[DFT-HSE06] BiCa3P (Pm-3m, cubic): calculated band gap = 0.6 eV
[DFT-r2SCAN] Au3RhZr2 (P4mm, tetragonal): calculated band gap = 0.0 eV
[r2SCAN+U] AsNiO3 (P1, triclinic): calculated band gap = 3.2 eV
[DFT-HSE06] CuF6Ta (R-3, rhombohedral): calculated band gap = 2.7 eV
[GW (G₀W₀@HSE06)] wurtzite GaP (P6_3mc, hexagonal): calculated band gap = 2.5 eV; vs experiment: GaP (wurtzite, P63mc): band gap 2.13 eV (nanostructure, 4 K)
[an optimally tuned hybrid] Na4O4Ti (P-1, triclinic): calculated band gap = 6.4 eV
[DFT-HSE06] Cu3Ga3Se2Te4 (C2, monoclinic): calculated band gap = 1.3 eV
[DFT-HSE06] SeTe3 (C2/m, monoclinic): calculated band gap = 0.0 eV
[DFT-r2SCAN] SrTeO3 (P21/m): calculated band gap = 2.5 eV
[DFT-HSE06] Ca2AsI (R-3m): calculated band gap = 2.2 eV
[GW (G₀W₀@r2SCAN)] C4F12S2 (P2_1/c, monoclinic): calculated band gap = 8.1 eV
[r2SCAN+D4] C6N4 (P21/c): calculated band gap = 2.3 eV